Computed values

Heusler TiCo₂Sn by LDA -> lattice parameter a 5.940 angstrom, density 9.012 g/cm3, mean nearest-neighbour distance 2.572 angstrom; vs experiment: a = 6.077 Å, density 8.49 g/cm³ (AlCu2Mn type, X-ray density)
Hf₄ZrS₂Se₈ (#164) by PBE+D3(BJ) -> lattice parameter a 3.697 angstrom, lattice parameter c 30.04 angstrom, density 7.013 g/cm3, mean nearest-neighbour distance 2.635 angstrom, shortest bond length from S to its first coordination sphere 2.543 angstrom, maximum first-shell S–neighbour separation r_max 2.543 angstrom
LaYSc₂O₆ (#6) by PBE -> lattice parameter a 6.162 angstrom, b lattice parameter 3.639 angstrom, lattice parameter c 6.199 angstrom, density 4.955 g/cm3, mean nearest-neighbour distance 2.129 angstrom, β angle of the conventional unit cell 94.15 degrees
W₃MoSSe₇ (#156), (0001) biaxial strain, ε = -1% by rev-vdW-DF2 -> lattice parameter a 3.252 angstrom, lattice parameter c 26.11 angstrom, density 8.558 g/cm3, mean nearest-neighbour distance 2.517 angstrom, shortest bond length from S to its first coordination sphere 2.427 angstrom, maximum first-shell S–neighbour separation r_max 2.427 angstrom
BAlNSb (#160), P = 4 GPa by PBEsol -> lattice parameter a 2.786 angstrom, lattice parameter c 23.35 angstrom, density 5.509 g/cm3, mean nearest-neighbour distance 1.955 angstrom
ilmenite-type LiAsO₃ (#148) by PBEsol -> lattice parameter a 4.846 angstrom, lattice parameter c 14.22 angstrom, density 4.472 g/cm3, mean nearest-neighbour distance 1.871 angstrom, shortest bond length from As to its first coordination sphere 1.839 angstrom, maximum first-shell As–neighbour separation r_max 1.870 angstrom; vs experiment: a = 4.808, c = 14.21 Å (diffraction); LiAsO3 (C2/c): density 3.66 g/cm³ (single crystal, pycnometry)
GeSiCSn (#156), P = 16 GPa by PBEsol -> lattice parameter a 3.467 angstrom, lattice parameter c 18.33 angstrom, density 6.042 g/cm3, mean nearest-neighbour distance 2.057 angstrom, shortest bond length from Si to its first coordination sphere 1.826 angstrom, maximum first-shell Si–neighbour separation r_max 1.849 angstrom
Cs₂MoNaF₆ (#225) by PBE -> lattice parameter a 8.999 angstrom, density 4.545 g/cm3, mean nearest-neighbour distance 2.337 angstrom
PdAuSn8 (C222), +0.75% biaxial strain in the (001) plane by PBEsol -> lattice parameter a 6.550 angstrom, b lattice parameter 11.67 angstrom, lattice parameter c 6.388 angstrom, density 8.524 g/cm3, mean nearest-neighbour distance 2.801 angstrom, shortest bond length from Sn to its first coordination sphere 2.795 angstrom
In₃PAsSb (#8), (001) biaxial strain, ε = +0.75% by PBE -> lattice parameter a 14.79 angstrom, b lattice parameter 4.457 angstrom, lattice parameter c 6.220 angstrom, density 5.126 g/cm3, mean nearest-neighbour distance 2.657 angstrom, shortest bond length from As to its first coordination sphere 2.684 angstrom
Ca₃V₂O₇ (#36) by PBE+U -> lattice parameter a 18.95 angstrom, b lattice parameter 5.488 angstrom, lattice parameter c 5.568 angstrom
MgCo6Ge6 (P6/mmm) by PBE -> lattice parameter a 5.067 angstrom, lattice parameter c 7.714 angstrom, density 7.879 g/cm3, mean nearest-neighbour distance 2.448 angstrom; vs experiment: a = 5.071, c = 7.745 Å (diffraction)
Sr₂InVO₆ (#225) by r2SCAN -> lattice parameter a 7.973 angstrom, density 5.726 g/cm3, mean nearest-neighbour distance 2.085 angstrom, shortest bond length from V to its first coordination sphere 1.870 angstrom, maximum first-shell V–neighbour separation r_max 1.870 angstrom
Ga4Al2P5Sb (Cm), +1.6% biaxial strain in the (010) plane by PBEsol -> lattice parameter a 20.76 angstrom, b lattice parameter 3.897 angstrom, lattice parameter c 6.917 angstrom, density 3.834 g/cm3, mean nearest-neighbour distance 2.395 angstrom, shortest bond length from P to its first coordination sphere 2.349 angstrom
Fe₃C (#62), (100) biaxial strain, ε = +1.5% by PBEsol -> lattice parameter a 4.897 angstrom, b lattice parameter 6.761 angstrom, lattice parameter c 4.458 angstrom, density 8.080 g/cm3, mean nearest-neighbour distance 1.954 angstrom, shortest bond length from Fe to its first coordination sphere 1.943 angstrom; vs experiment: Fe3C (Pnma): a = 5.092, b = 6.741, c = 4.527 Å (diffraction, on the paper's own axes); unstrained Fe3C (cohenite, Pnma): density 7.68 g/cm³ (calculated from X-ray cell)
ScNi5 (P6/mmm), -0.8% uniaxial strain along [0001] by PBE -> lattice parameter a 4.755 angstrom, lattice parameter c 3.933 angstrom, density 7.297 g/cm3, mean nearest-neighbour distance 2.446 angstrom, shortest bond length from Sc to its first coordination sphere 2.746 angstrom, maximum first-shell Sc–neighbour separation r_max 3.085 angstrom; vs experiment: unstrained ScNi5 (P6/mmm): a = 4.69, c = 3.887 Å (diffraction)
SrAl2HfO6 (P4/mmm) by PBEsol -> lattice parameter a 3.671 angstrom, lattice parameter c 7.358 angstrom, density 6.967 g/cm3, mean nearest-neighbour distance 1.972 angstrom
PtNi₃Ge₄ (#26) by LDA -> lattice parameter a 6.904 angstrom, b lattice parameter 5.802 angstrom, lattice parameter c 5.421 angstrom, density 10.12 g/cm3, mean nearest-neighbour distance 2.340 angstrom, shortest bond length from Ge to its first coordination sphere 2.314 angstrom
ordered PbSe₀.₂Te₀.₈ (#139) by r2SCAN -> lattice parameter a 4.578 angstrom, lattice parameter c 32.30 angstrom, density 7.975 g/cm3, mean nearest-neighbour distance 3.187 angstrom
Nb₄VN₅ (#187), (0001) biaxial strain, ε = -1% by PBEsol -> lattice parameter a 2.870 angstrom, lattice parameter c 14.10 angstrom, density 8.132 g/cm3, mean nearest-neighbour distance 2.166 angstrom, shortest bond length from Nb to its first coordination sphere 2.193 angstrom, maximum first-shell Nb–neighbour separation r_max 2.199 angstrom
LiCo2C2O7 (Cc) by PBE+U -> lattice parameter a 4.812 angstrom, b lattice parameter 8.337 angstrom, lattice parameter c 15.50 angstrom, β angle of the conventional unit cell 92.40 degrees
Sr3Co4Si4 (I-43m) by PBE -> lattice parameter a 7.338 angstrom
Tm2La5Ni2Cd (P4/mbm) by PBE -> lattice parameter a 12.31 angstrom, lattice parameter c 3.858 angstrom
Ti₂MoWSi₈ (#21) by PBE -> lattice parameter a 8.291 angstrom, b lattice parameter 8.568 angstrom, lattice parameter c 4.687 angstrom, density 5.987 g/cm3, mean nearest-neighbour distance 2.516 angstrom